First-principles data

According to HSE, an ultrathin sheet of WSeTe has a theoretical band gap of 1.94 eV.
According to rigid-ion Morse (force field), Sr$_2$TiSnO$_6$ (P4mm, #99) (+2.25% (001) biaxial strain) (remark: doubtful) has a strain energy of 11.20 meV per atom and an average in-plane normal stress (+ tensile, − compressive) of 5.982 GPa.
In experiments on SiO2 (P42/mnm), the formation enthalpy is -874.4 kJ/mol (stishovite, 298 K). According to GGA-PBE, stishovite (SiO$_2$) has a formation energy of -2.56 eV atom⁻¹.
According to r²SCAN, Ag$_5$CuSn$_2$ (Pm, #6) ([010] axis strained uniaxially by -2%) has a lattice parameter a of 7.951 Å, a lattice parameter b of 4.589 Å, a c-axis lattice parameter of 7.969 Å, a calculated density of 9.674 g cm⁻³, an average nearest-neighbor distance ⟨d$_{NN}$⟩ of 2.853 Å and a d$_{min}$(Cu–first shell) of 2.797 Å.
According to GGA-PBE, In$_3$Ga$_4$P$_7$ (R3m, #160) (remark: doubtful: it includes the strain energy of another functional's geometry) has a formation energy of -0.31 eV atom⁻¹.
According to GGA-PBEsol, CdS2 (Pa-3) (on the lattice of ZnS2) has a theoretical band gap of 0.90 eV.
At the GGA-PBEsol level, Hf2Ge2PI (P4mm) (on the lattice of Hf2Si2PI) (remark: doubtful) shows a mean density of states in a window of roughly ±0.2 eV centred on E$_F$ of 0.186 states/eV per atom.
According to PET-OMAD-S (machine-learned potential), an ultrathin sheet of NbO$_2$ (remark: without LO-TO splitting) has a top zone-centre optical mode of 658 cm^-1.
According to DFT-LDA, P$_2$O$_3$ (Fd$\bar{3}$m, #227) has a compression modulus of 11 GPa.
According to Stillinger-Weber (force field), Si-XII ([0001] axis strained uniaxially by +0.5%) has a frequency of the lowest Γ-point optical mode (negative values denote imaginary frequencies) of 116.9 cm^-1.
At the GGA-PBE level, Mg6Zn2PN (P4/mmm) shows a mean density of states in a window of roughly ±0.2 eV centred on E$_F$ of 0.379 states/eV per atom, a Voigt–Reuss–Hill shear modulus of 26.95 GPa, a VRH Young's modulus of 68.68 GPa, a c$_{11}$ of 100.3 GPa, a c$_{12}$ of 23.67 GPa and a c$_{13}$ of 24.78 GPa.
According to GGA-PBEsol, WVC$_2$ (Pmm2, #25) has a formation energy of -0.16 eV atom⁻¹.
According to HSE06@PBE, BeBr2 (P3121) has a theoretical band gap of 6.22 eV.
According to GGA-PBE, TiV$_2$NbO$_8$ (C2/m, #12) (+2.4% (010) biaxial strain) has a total magnetic moment per atom of 0.25 μB/atom.
At the rVV10 level, AuInSeTe (P3m1, #156) (at 2 GPa) shows a theoretical band gap of 0.00 eV.
Experimentally, unstrained PdGe (Pnma) has a volume of 15.75 Å³/atom (diffraction). At the GGA-PBEsol level, MnP-type PdGe (Pnma) (+1% biaxial strain in the (010) plane) shows an average volume per atom of 15.9 A^3/atom.
According to PBE+D3(BJ), HfSSe (P3m1, #156) (+0.5% (0001) biaxial strain) has a strain energy of 0.488 meV per atom and an average in-plane normal stress (+ tensile, − compressive) of 0.760 GPa.
At the PBEsol+D3(BJ) level, CdIn$_2$Se$_2$Te$_2$ (C2, #5) ([100] axis strained uniaxially by -3%) shows a harmonic mean of the directional hole effective masses of 0.106 m_0, a strain energy of 5.484 meV per atom and a uniaxial stress (+ tensile, − compressive) of -1.999 GPa.
At the SevenNet-l3i5 (machine-learned potential) level, Bi$_2$MnFeO$_6$ (R3, #146) (+1.5% (0001) biaxial strain) shows an average volume per atom of 13.2 A^3/atom.
At the r²SCAN level, TaNb$_2$VO$_{10}$ (Pm, #6) ([010] axis strained uniaxially by +1%) shows an average volume per atom of 13.5 A^3/atom.
According to GGA-PBE, PtNi$_3$Ge$_2$Si$_2$ (P4mm, #99) (-2% (001) biaxial strain) (remark: doubtful) has a d$_{min}$(Pt–first shell) of 2.470 Å.
At the RPBE level, TiSi$_2$O$_6$ (C2, #5) (-0.75% (001) biaxial strain) shows a harmonic mean of the directional hole effective masses of 2.886 m_0, a strain energy of 0.359 meV per atom and an average in-plane normal stress (+ tensile, − compressive) of -0.520 GPa.
According to GGA-PBE, Sr$_5$Si$_3$ (I4/mcm, #140) (remark: doubtful) has a mean density of states in a window of roughly ±0.4 eV centred on E$_F$ of 0.476 states/eV per atom.
According to GGA-PBEsol, TaW (Cmmm, #65) has a mean density of states in a window of roughly ±0.2 eV centred on E$_F$ of 0.720 states/eV per atom and an average v$_F$ of 6.592 10⁵ m/s.
In experiments on TiO2 (I41/amd), the static permittivity is 31 (anatase, 298 K, at 1 MHz). According to DFT-LDA, anatase TiO$_2$ (I4$_1$/amd, #141) has a static ε$_r$ of 43.2.
According to rigid-ion Morse (force field), SrCaZr$_2$O$_6$ (Imm2, #44) has an average volume per atom of 13.6 A^3/atom.
At the GGA-PBEsol level, FeB-type TiSi (Pnma) (+2.4% uniaxial strain along [001]) shows a distance from titanium to the furthest atom in its first coordination sphere of 2.760 Å and an avg. transverse strain ε$_T$ of -0.494 %.
At the DFT-LDA level, TiTa (P4/mmm) shows a mean density of states in a window of roughly ±0.2 eV centred on E$_F$ of 1.534 states/eV per atom and an average v$_F$ of 3.683 10⁵ m/s.
In the lab, unstrained Cu2HgSnSe4 (I-42m) shows a volume of 24.25 Å³/atom (diffraction). At the GGA-PBE level, kesterite Cu$_2$HgSnSe$_4$ (+1% (001) biaxial strain) shows an average volume per atom of 25.8 A^3/atom.
In the lab, unstrained Mo3P (I-42m) shows a band gap of 0 eV (a metal, no gap). According to GGA-PBEsol, Mo3P (I-42m) (+1.6% uniaxial strain along [100]) has a theoretical band gap of 0.00 eV.
According to optB88-vdW, In$_4$NPAs$_2$ (P$\bar{4}$2m, #111) has a theoretical band gap of 0.00 eV.
According to DFT-LDA, 1T-HfSe2 (P-3m1) (-0.5% biaxial strain in the (0001) plane) has a strain energy of 0.809 meV per atom and an average in-plane normal stress (+ tensile, − compressive) of -0.715 GPa.